Simulation summary

When the V₂CN (110) surface (P4/mmm) (slab thickness = 8.3 Å) is calculated with r2SCAN meta-GGA, the work function is 3.97 eV. When ordered WS₀.₅Se₁.₅ (Pmn2₁) is calculated with PBE+D3(BJ), the volume is 19.3 Å³ per atom. We ran r2SCAN meta-GGA on the orthorhombic V₂O₅ (010) surface (Pmmn) (slab thickness = 17.3 Å) (remark: doubtful: it includes the strain energy of another functional's geometry) and found that its surface energy is 0.74 J/m². When a neutral Se vacancy in GeSe (Pnma) (under +2% of biaxial strain in the (100) plane, 32-atom cell) is calculated with rVV10, the theoretical widest gap near the Fermi level is 0.560 eV and the theoretical gap between filled and empty levels is 0.560 eV. In experiments on undoped GeSe (Pnma), the band gap is 1.0 eV (single crystal, optical absorption). We ran DFT (PBEsol) on B on the C site (next to 6 Zr) in Zr₃NbC₄ (R-3m) (1 out of 16) and found that its substitution energy is 1.05 eV. When the CaCo₂As₂ (101) surface (I4/mmm) (slab thickness = 3.7 Å) is calculated with DFT-LDA, the theoretical band gap is 0.00 eV. We ran DFT (PBEsol) on the B27 FeB (001) surface (slab thickness = 8.0 Å) and found that its work function is 4.68 eV. Measurements on FeB (Pnma) find a work function of 3.6 eV. We ran SevenNet-l3i5 (machine-learned potential) on a neutral Hf vacancy (site 1 of 2) in ordered Hf₀.₇₅Zr₀.₂₅O₂ (Pmm2) (24-site supercell, all Δμ = 0 relative to the elemental phases) and found that its formation energy is 16.37 eV. When BaFeCoAs₂ (I-4m2) is calculated with DFT (PBE), the density of states within about 0.2 eV of the Fermi level is 0.567 states/eV per atom. We ran rVV10 on a sheet of Bi₄Sb₂STe₈ (C2/m) (2 layers thick) and found that its cleavage energy is 0.41 J/m². We ran r2SCAN meta-GGA on Br substituting for Se (3-fold site) in GeSc2Se2Te2 (R3m) (1 in 8) (remark: doubtful: it includes the strain energy of another functional's geometry) and found that its substitution energy is 0.01 eV. We ran SevenNet-l3i5 (machine-learned potential) on a sheet of ordered Ta₀.₂₅Nb₀.₇₅S₂ and found that its mean in-plane Young's modulus of the sheet is 72.68 N/m. When the ordered CdS₀.₅Se₀.₅ (11-20) surface (P3m1) (slab thickness = 4.2 Å) is calculated with PBE0@PBE, the theoretical smallest direct gap is 3.856 eV. We ran r²SCAN+D3(BJ) on a neutral Bi-on-Sb antisite (next to 1 Se and 5 Te) in Bi2Sb2SeTe5 (P1) (30-atom cell) and found that its theoretical widest gap near the Fermi level is 0.570 eV and its theoretical gap between filled and empty levels is 0.570 eV. When a neutral W vacancy in ordered W₀.₅Mo₀.₅S₂ (P-3m1) (48 atoms/cell) is calculated with PBE+D3(BJ), the mean outward shift of the defect site's first shell of neighbours is -0.002 Å and the largest shift of a host atom is 0.077 Å. We ran r2SCAN meta-GGA on a sheet of Si₃H and found that its theoretical band gap is 1.34 eV. When C on the N site (next to 1 Al and 3 Ga) in InGaAlN₃ (P3m1) (16.7% C-doped) is calculated with DFT-LDA, the theoretical gap between filled and empty levels is 0.000 eV. When Al on the Ge site (site 2 of 2) in SnGe₂N₄ (Cc) (1 out of 8) is calculated with DFT (PBE), the net spin moment of the cell is 1.001 μB and the largest spin moment on one atom is 0.097 μB. When alpha-GeS is calculated with PBE0@PBE, the theoretical widest gap near the Fermi level is 2.397 eV and the theoretical gap between filled and empty levels is 2.397 eV. In the lab, GeS (Pnma) shows a band gap of 1.6 eV. When the (11-20) surface of Ga4AlP2As3 (R3m) (7.9 Å film) is calculated with DFT (PBEsol), the mean distance to the nearest neighbour is 2.377 Å, the distance between the film's outermost nuclei is 6.591 Å and the shortest distance between two atoms is 2.324 Å. When a sheet of β-PbO (Pbcm) (3 layers) is calculated with PBE+D3(BJ), the electron affinity is 2.49 eV. When ordered Nb₃Al₀.₅In₀.₅ (Pm-3) is calculated with SevenNet-0 (machine-learned potential), the bulk modulus is 154 GPa. We ran DFT (PBEsol) on the ordered Zr₀.₅Ti₀.₅O₂ (100) surface (Pmn2₁) (slab thickness = 5.8 Å) and found that its mean distance to the nearest neighbour is 1.838 Å, its distance between the film's outermost nuclei is 5.121 Å and its shortest distance between two atoms is 1.800 Å. We ran DFT (PBE) on the Mo₂CoS₄ (100) surface (C2/m) (slab thickness = 16.9 Å) and found that its mean distance to the nearest neighbour is 2.299 Å, its distance between the film's outermost nuclei is 15.90 Å and its shortest distance between two atoms is 2.202 Å. We ran DFT-LDA on the (010) surface of In3P2As (Imm2) (6.3 Å film) and found that its electron affinity is 4.80 eV. When a (110) film of BaTe (roughly 10 Å in thickness, outermost Ba sites occupied by Sr) is calculated with HSE06@PBE, the ionization potential is 4.81 eV. We ran DFT (PBE) on the ordered Ga₀.₅In₀.₅N (11-20) surface (R-3m) (slab thickness = 9.5 Å) and found that its theoretical band gap is 0.00 eV. As measured, Ga0.5In0.5N (alloy, wurtzite, P63mc) has a band gap of 1.75 eV (film, 295 K, optical absorption). When the PtNiAl₂ (110) surface (Pmmm) (slab thickness = 10.6 Å) is calculated with r2SCAN meta-GGA, the work function is 4.88 eV. We ran DFT (PBEsol) on ordered Sn₀.₂Si₀.₃Ge₀.₅ (Imm2) and found that its formation energy is 0.05 eV per atom. When the neutral F interstitial in MgMn₄O₆ (P-1) (33 atoms/cell) is calculated with DFT (PBEsol), the largest shift of a host atom is 1.054 Å. We ran PET-OMat-S (machine-learned potential) on a neutral C vacancy (site 1 of 3) in Si₂CGe (Pm) (24-site supercell, all Δμ = 0 relative to the elemental phases) and found that its formation energy is 1.18 eV. We ran DFT (PBE) on Au (Fm-3m) and found that its density of states within about 0.4 eV of the Fermi level is 0.318 states/eV per atom, its Drude plasma energy (mean over directions) is 8.964 eV and its resistivity times mean free path, ρλ (mean over directions) is 8.373 10⁻¹⁶ Ω m². Measurements on it find a plasma energy of 9.1 eV (Drude model parameter).